Calculations on orthorhombic LuCoNi3P2 (lutetium cobalt nickel phosphide) in Pmn21 with PBEsol yield a volume of 12.1 Å³ per atom.

Calculations on perovskite potassium cobalt fluoride in Pm-3m with r²SCAN+U yield a volume of 13.4 Å³ per atom. As measured, it has a volume of 13.49 Å³/atom (diffraction).

With HSE06, we obtain for orthorhombic GaGeLiO4 in Imma a volume of 9.8 Å³ per atom. When GaGeLiO4 (R-3) is measured, the volume is 12.41 Å³/atom (diffraction).

Calculations on hexagonal Ba2C6GaSi in P-6m2 with PBEsol yield a volume of 16.2 Å³ per atom.